Calculated properties

## cubic CaZrO3 in Pm-3m
MACE-MPA-0+D3(BJ) (machine-learned potential) results
polycrystalline P-wave velocity: 8.117 km/s
polycrystalline transverse sound velocity: 4.406 km/s
elastic-constant Debye temperature T_D: 604.6 K

## Fe3Co2Pd in No. 65
DFT-PBEsol results
remark: doubtful: it includes the strain energy of another functional's geometry
formation energy from the elements: 0.08 eV atom⁻¹

## Fe6PtNi5 in No. 123
DFT-PBE results
net magnetization: 1.65 Bohr magnetons per atom

## InGaAl2P4 in Pm
PET-MAD-S 1.6 (machine-learned potential) results
V/N: 21.7 Å3/atom

## In2GaAlN4 in Cm
GW (G0W0@PBE) results
calculated E_gap: 1.43 eV

## Pb2ZrTiO6 in No. 87
DFT-PBE results
formation energy from the elements: -2.38 eV atom⁻¹

## YAl3O6 in C2/m, +1.5% biaxial strain in the (001) plane
DFT-PBE results
V/N: 11.9 Å3/atom

## MoSi3C4 in No. 156, [11-20], [1-100] shear strain component = +4.5%
DFT-PBEsol results
density of states within about 0.2 eV of the Fermi energy: 0.282 states/eV per atom
strain energy E_s: 8.045 meV/atom
shear stress σ_s: 5.717 GPa

## rutile VO2 in P42/mnm
DFT (LDA) results
density of states within about 0.2 eV of the Fermi energy: 0.683 states/eV per atom
spin polarisation near the Fermi level: 42.20 %
maximum atom-resolved spin moment: 0.812 Bohr magnetons

## Fe5CoNi2B8 in No. 6, under uniaxial strain of +2% in the [100] direction, other dimensions fixed
MACE-MPA-0 (machine-learned potential) results
strain energy E_s: 2.944 meV/atom
uniaxial stress σ (positive in tension): 5.879 GPa

## SbIn2As3 in No. 187
DFT-PBE results
density of states within about 0.2 eV of the Fermi energy: 0.471 states/eV per atom

## K2TaBiO6 in No. 123
PET-MAD-S 1.6 (machine-learned potential) results
elastic constant C44: 84.35 GPa
ν_VRH: 0.199
polycrystalline P-wave velocity: 6.485 km/s
polycrystalline transverse sound velocity: 3.977 km/s
elastic-constant Debye temperature T_D: 546.9 K

## SrCd2Sb2 in No. 164
PBE+D3(BJ) results
V/N: 30.1 Å3/atom
observed: volume = 30.04 Å³/atom (diffraction)

## Co4NiSi10 in No. 12, uniaxial [001] strain of +1.6%
optB88-vdW results
calculated E_gap: 0.00 eV

## SiGe in No. 194
DFT-r2SCAN results
formation energy from the elements: 0.48 eV atom⁻¹

## CuTlF4 in No. 166
vdW-DF-cx results
V/N: 13.2 Å3/atom